Simulation summary

Ba₂SH₂ (P3̄m1) / DFT (PBEsol) / hole mass (harmonic mean over directions) 0.651 m_e / shear modulus (Hill average) 19.94 GPa / Young's modulus (Hill average) 50.74 GPa / elastic constant C11 62.35 GPa / elastic constant C12 21.98 GPa
NbRh2Zn (I4/mmm), (100) surface, 4.0 Å film / HISS / work function 4.59 eV
Mg3Y3Rh2Zn (P31m) / DFT (PBEsol) / density of states within about 0.4 eV of the Fermi level 0.645 states/eV per atom
ordered In₀.₅Ga₀.₅P₀.₅As₀.₅(010) surface (Pmm2), 18.3 Å film / DFT-LDA / electron affinity 4.44 eV
RhCo2NiAg2 (P1) / DFT (PBEsol) / volume 13.2 Å³ per atom
Rh4Cu (I4/m) / r2SCAN meta-GGA / volume 13.4 Å³ per atom
BeAl₂Te₄ (I4̄), neutral Xe at an interstitial site, 35-atom cell, from the pure elements / AM05 (remark: doubtful: it includes the strain energy of another functional's geometry) / formation energy 4.17 eV
Rh4Zn3Sb (I4/mmm), Pb substituting for Sb, 1 in 4 / DFT (PBEsol) / substitution energy 1.19 eV
La3GeN (P4/mbm) / r2SCAN meta-GGA / calculated band gap 0.00 eV
HfTiS4 (P21), (100) surface, 17.4 Å film / HSE06 hybrid DFT / calculated smallest direct gap 1.286 eV
Hg₂WO₄ (C2/c), neutral vacant O site (3-fold site), 28-atom cell, from the pure elements / DFT (PBEsol) / formation energy 2.94 eV
RuIr3 (P4/mmm), (110) surface, 7.6 Å film / mBEEF / work function 5.61 eV
LaPdIn₄Ga₂ (P4/mmm), neutral H at an interstitial site, 32-atom cell, from the pure elements / MACE-MPA-0 (machine-learned potential) (remark: doubtful: a label or description may not fit the structure that was computed) / formation energy 0.31 eV
PtNiAgAl₃ (P3m1) / DFT (PBEsol) / volume 14.5 Å³ per atom
ordered Cd₀.₂₅Zn₀.₇₅S₀.₅Te₀.₅(112̄0) surface (P3m1), 8.3 Å film / r2SCAN+SOC / electron affinity 3.61 eV
ordered In₄.₅Ga₀.₅Sn (Pmmm) / DFT (PBEsol) / calculated band gap 0.00 eV
FeCr2Se4 (C2/m), (110) surface, 6.8 Å film / MACE-MPA-0 (machine-learned potential) / surface energy 0.52 J/m²
Ta₂Nb₃Au (Cmmm) / r2SCAN meta-GGA / density 13.03 g/cm³ / mean distance to the nearest neighbour 2.807 Å / lattice constant a 4.655 Å / lattice constant b 13.49 Å / lattice constant c 3.399 Å / mean distance from Nb to its 8 nearest neighbours 2.851 Å
Ca₃TaNb₃N₈ (R3̄m) / DFT (PBEsol) / bulk modulus 185 GPa
Fe₅Si (P3̄m1) / DFT (PBEsol) / net magnetic moment 1.57 μB per atom
In5Te2Se2S (R3m) / HSE06 hybrid DFT / density of states within about 0.4 eV of the Fermi level 0.288 states/eV per atom
In₇NiSe₈ (P3m1), close pair / HISS (remark: doubtful) / calculated widest gap near the Fermi level 1.250 eV
LaNi3Zn2 (Cmcm), (110) surface, 6.1 Å film / vdW-DF3-opt2 / density of states within about 0.2 eV of the Fermi level 0.690 states/eV per atom
γ-InSe (R3m), sheet, 2 layers / r2SCAN+rVV10 / electron affinity 4.46 eV [lab value: InSe (layered, R3m): electron affinity 4.45 eV (few layers)]
Hf6In5Sb (Cmmm), (010) surface, 19.8 Å film / r2SCAN meta-GGA / surface energy 1.32 J/m²
ordered LaAl₀.₅Ga₀.₅ (Cmcm) / HSE06 hybrid DFT / density of states within about 0.4 eV of the Fermi level 0.455 states/eV per atom / shear modulus (Hill average) 37.68 GPa / Young's modulus (Hill average) 92.68 GPa / highest zone-centre vibration of the computed cell 271.0 cm⁻¹ / Poisson's ratio (Hill average) 0.230 / longitudinal speed of sound in a polycrystal 4.237 km/s
ordered YSc₁.₅In₁.₅N₄ (C2/m), substitutional Pb on the Y site, 1 in 4 / PET-MAD-S 1.6 (machine-learned potential) / substitution energy 5.90 eV
Hf₅CN₄ (I4/mmm) / DFT (PBEsol) / density of states within about 0.2 eV of the Fermi level 0.270 states/eV per atom / shear modulus (Hill average) 179.0 GPa / Young's modulus (Hill average) 442.0 GPa / elastic constant C11 505.4 GPa / elastic constant C12 216.2 GPa / elastic constant C13 113.9 GPa
Au₅Cu(101̄0) surface (P6̄2m), 4.2 Å film / r2SCAN+SOC / surface energy 1.21 J/m²
CaO₂, thin film exposing the (001) face, about 14 Å thick, with Mg for the outermost Ca / HLE16 / electron affinity 4.30 eV
Cu2HgSiTe3S (Cm) / PET-OMAD-S (machine-learned potential) / volume 25.1 Å³ per atom
A15 Mo₃Si (Pm3̄n), substitutional Ta on the Mo site, 1 in 24 / vdW-DF2 (remark: doubtful: it includes the strain energy of another functional's geometry) / substitution energy -0.23 eV